Calculated properties

Crystal & Space group & System & Theory & Remark & Result & measured \\
\hline
NiRhSi$_{3}$Ge & P2/m & - & r²SCAN & - & energy per atom referenced to the Pm atomic arrangement 13.42 meV per atom & - \\
BiRu$_{2}$O$_{6}$ & P$\bar{3}$1m & +3% biaxial strain in the (0001) plane, other dimensions held & r²SCAN & - & mean nearest-neighbour distance 2.030 Å; shortest O–neighbor distance in the first coordination shell 1.979 Å; distance from O to its farthest first-shell neighbor 1.979 Å & - \\
CdCu$_{2}$SiSe$_{2}$Te$_{2}$ & C2 & -1% uniaxial strain along [001] & PET-OMAD-S (machine-learned potential) & - & V/N 24.5 Å³/atom & - \\
COTe & R3m & at 2 GPa & rVV10 & - & conduction-band effective mass 0.78 m0 & - \\
OsPbF$_{6}$ & R$\bar{3}$ & - & r²SCAN & - & ΔH$_{f}$ -2.14 eV/atom & - \\
Rb3NiH6 & Fm-3m & - & mBEEF & - & ΔH$_{f}$ -0.14 eV/atom & - \\
SrPdSn2 & Pnma & on the lattice of BaPdSn2 & GGA-PBEsol & doubtful & density of states within about 0.4 eV of the Fermi energy 0.427 states/eV per atom & - \\
Au$_{4}$CdAl$_{3}$Ba$_{3}$ & Cm & - & PET-MAD-S 1.6 (machine-learned potential) & - & bulk modulus 37 GPa & - \\
ZrAu2Al & P63/mmc & -2.4% biaxial strain in the (0001) plane & r²SCAN & - & V/N 18.1 Å³/atom & - \\
ZnAl2SnN4 & Pm & - & r²SCAN & - & conduction-band effective mass 0.20 m0 & - \\
BiAlAg$_{2}$O$_{4}$ & P2/m & - & SevenNet-0 (machine-learned potential) & - & ΔH$_{f}$ -1.27 eV/atom & - \\
K$_{2}$MoOCl$_{5}$ (potassium pentachlorooxomolybdate(V)) & I4mm & -1% uniaxial strain along [100] & r²SCAN & - & lattice parameter c 9.431 Å; D$_{calc}$ 2.656 g/cm³; mean nearest-neighbour distance 2.477 Å; shortest Cl–neighbor distance in the first coordination shell 2.402 Å; distance from Cl to its farthest first-shell neighbor 2.522 Å; average Poisson strain 0.292 % & - \\
Sn2HfF8 & C2/m & - & rev-vdW-DF2 & - & ΔH$_{f}$ -3.08 eV/atom & - \\
AgZn5 & P-62m & - & r²SCAN & - & a-axis length 4.824 Å; lattice parameter c 4.319 Å; D$_{calc}$ 8.294 g/cm³; mean nearest-neighbour distance 2.684 Å; smallest separation between any silver atom and another atom 2.731 Å & - \\
C$_{5}$FeO$_{5}$ & C2/c & +2% biaxial strain in the (001) plane, other dimensions held & r2SCAN+D3(BJ) & doubtful & harmonic average of the effective mass of holes over crystal directions 7.377 m0 & - \\
Co$_{2}$Ru$_{2}$NbTi & Imm2 & - & MS-PBEl & - & density of states within about 0.2 eV of the Fermi energy 1.171 states/eV per atom & - \\
W$_{2}$VTa & Fm$\bar{3}$m & - & vdW-DF2 & without LO-TO splitting & highest phonon wavenumber at q = 0 (without LO–TO splitting) 237 cm^-1 & - \\
SO$_{2}$ (sulfurous anhydride) & Aea2 & +2% uniaxial strain along [010], other dimensions held & HSE06+D3 & - & computed min. direct gap 5.173 eV; harmonic average of the effective mass of holes over crystal directions 2.116 m0; strain energy -0.033 meV per atom; stress along the uniaxial loading direction (positive for tension) 0.254 GPa & - \\
Cu$_{2}$NiBa & R3m & - & GGA-PBEsol & - & a-axis length 4.171 Å; lattice parameter c 15.85 Å; D$_{calc}$ 6.740 g/cm³; mean nearest-neighbour distance 2.541 Å & - \\
Li2RhGa & F-43m & - & LDA & - & density of states within about 0.2 eV of the Fermi energy 0.317 states/eV per atom; mean carrier speed at the Fermi energy 7.942 10⁵ m/s & - \\
C$_{26}$H$_{26}$Cl$_{2}$N$_{2}$S$_{3}$ & P$\bar{1}$ & - & HSE06+D3(BJ) & - & computed min. direct gap 1.554 eV & - \\
MoNbN$_{2}$ & P$\bar{6}$m2 & - & PET-OMat-S (machine-learned potential) & - & minimum optical phonon frequency ω$_{min}$ at the Γ point (imaginary modes negative) 177.3 cm^-1 & - \\
defect chalcopyrite manganese selenogallate & - & -0.5% uniaxial strain along [001] & TPSS & - & highest spin moment of any atom 4.295 Bohr magnetons; strain energy 0.063 meV per atom; stress along the uniaxial loading direction (positive for tension) -0.143 GPa & unstrained MnGa2Se4 (I-4): ordered moment = 4.8 μB (for Mn, neutron powder diffraction at 4.2 and 3 K) \\
BaSrRu2O6 & Imm2 & - & r²SCAN & - & density of states within about 0.2 eV of the Fermi energy 0.247 states/eV per atom; spin polarisation of the electronic states near the Fermi level -83.17 %; highest spin moment of any atom 1.408 Bohr magnetons & - \\